## SrInAlO4 in Pna21
DFT-r2SCAN results
volume: 14.9 Å³/atom

## monoclinic LiMn8Al3B8 in P2/m
DFT-r2SCAN results
volume: 9.7 Å³/atom

## tetragonal LuNbGe in P4/nmm
DFT-r2SCAN results
volume: 20.2 Å³/atom

## orthorhombic MnFe2IrO6 in I212121
r²SCAN+U results
volume: 10.7 Å³/atom

## triclinic OsTe2Cl12 in P-1
r²SCAN+rVV10 results
volume: 26.6 Å³/atom

## triclinic MoSbS4 in P1
r²SCAN+rVV10 results
volume: 24.1 Å³/atom

## monoclinic VF4 in P21/c
DFT-r2SCAN results
volume: 12.8 Å³/atom
measured: volume 12.83 Å³/atom (diffraction)

## hexagonal CaScTe2 in P63/mmc
r²SCAN+rVV10 results
volume: 28.4 Å³/atom

## monoclinic Mg2InC in P21/m
DFT-r2SCAN results
volume: 20.2 Å³/atom

## orthorhombic Mn2CoGa in Cmcm
DFT-r2SCAN results
volume: 13.1 Å³/atom

## monoclinic Y2C3 in C2/m
DFT-r2SCAN results
volume: 14.1 Å³/atom

## monoclinic Nb8C in C2/m
DFT-r2SCAN results
volume: 16.7 Å³/atom